DFT (r2SCAN) predicts that FeIr2Mg (space group Fm-3m) has a DOS within ~0.2 eV of EF of 0.375 states/eV per atom, a mean magnitude of the group velocity on the Fermi surface of 5.733 10⁵ m/s, a degree of spin polarisation around EF of 45.90 %, a modulus of rigidity (Hill average) of 106.7 GPa, a modulus of elasticity (Hill average) of 273.2 GPa and an elastic constant C11 of 308.4 GPa.

hybrid DFT (HSE06) predicts that Ba6MgLi (space group I4/mmm) has a DOS within ~0.2 eV of EF of 1.149 states/eV per atom, a modulus of rigidity (Hill average) of 7.19 GPa, a modulus of elasticity (Hill average) of 17.37 GPa, an elastic constant C11 of 17.45 GPa, an elastic constant C12 of 5.61 GPa and an elastic constant C13 of 6.79 GPa.

r²SCAN+SOC predicts that GeMoSi2Ti4 (space group Imm2) (+2.4% biaxial strain in the (001) plane, other dimensions held) has a DOS within ~0.2 eV of EF of 0.597 states/eV per atom.

DFT (PBEsol) predicts that Al2MoTi3 (space group P4/mmm) has a DOS within ~0.2 eV of EF of 0.654 states/eV per atom.

N12 gives Cu4InSn2Sb (space group Pmm2) a DOS within ~0.2 eV of EF of 0.363 states/eV per atom.

BLYP gives Ag6GaZn (space group P-6m2) (at 3 GPa) (remark: doubtful: the k-mesh, or the interpolation on it, may be too coarse) a DOS within ~0.2 eV of EF of 0.285 states/eV per atom.

optB88-vdW gives Cu2HfP2 (space group P-3m1) (-0.5% biaxial strain in the (0001) plane) a DOS within ~0.2 eV of EF of 0.127 states/eV per atom, a strain energy of 0.658 meV atom⁻¹ and a half-trace of the in-plane stress tensor (compression negative) of -1.296 GPa.

DFT (r2SCAN) predicts that CN3NbV3 (space group P3m1) (on the lattice of NbMo3CN3) (remark: doubtful: the cells may be in different spin or electronic states, so their differences needn't come from the stated change) has a DOS within ~0.2 eV of EF of 0.688 states/eV per atom.

WC gives Heusler AlCo2Ta (+2% biaxial strain in the (110) plane) a DOS within ~0.2 eV of EF of 0.369 states/eV per atom, a mean magnitude of the group velocity on the Fermi surface of 3.115 10⁵ m/s, a degree of spin polarisation around EF of 37.49 %, a maximum local spin moment of 0.989 μB, a magnetocrystalline anisotropy energy E_MCA (positive favors an easy axis) of -0.041 meV atom⁻¹ and a MCA energy density (+ easy axis, − easy plane) of -0.495 MJ/m³. Measurements on unstrained AlCo2Ta (Fm-3m) find an ordered moment of 0.75 μB (for Co).

DFT (LDA) gives A15 Cr3Pt (space group Pm-3n) a DOS within ~0.2 eV of EF of 1.414 states/eV per atom.

DFT (r2SCAN) gives ZnBi2O6 (space group C2) (remark: doubtful: the average over energy may be far from the value at the Fermi level itself, and can even change the other way) a DOS within ~0.2 eV of EF of 0.150 states/eV per atom.

DFT (r2SCAN) gives MoS3SeV (space group Pm) a DOS within ~0.2 eV of EF of 0.471 states/eV per atom.